First-principles data

| crystal | space group | theory | calculated energy gap [eV] | measured |
|---|---|---|---|---|
| hexagonal BeKP | P-6m2 | HSE06 hybrid DFT | 1.88 | - |
| AgMn2FeSe4 | I-42m | HSE06 hybrid DFT | 1.81 | - |
| tetragonal ThNF | P4/nmm | HSE06 hybrid DFT | 3.72 | ThNF (R-3m): band gap 3.0 eV (approximate experimental value) |
| tetragonal P | I4_1/amd | r2SCAN+rVV10 | 0.00 | P (black, Cmce): band gap 0.34 eV (298 K, thermal gap) |
| cubic KSbF6 | F-43m | PBE0 | 8.78 | - |
| trigonal Ga2Ir3Li7 | P-3m1 | r2SCAN meta-GGA | 0.00 | - |
| monoclinic ordered Na0.5Li0.5BO2 | P2_1/c | r2SCAN+rVV10 | 6.00 | - |
| orthorhombic Al2Mn2MoSi4 | C222 | r2SCAN meta-GGA | 0.65 | - |
| rhombohedral PtPbBr6 | R-3 | HSE06 hybrid DFT | 1.77 | - |
| monoclinic In2AgLiTe4 | Pc | HSE06 hybrid DFT | 1.68 | - |
| rhombohedral Ba2SbCl | R-3m | HSE06 hybrid DFT | 1.40 | - |
| cubic SrSiF6 | F-43m | PBE0 | 10.87 | - |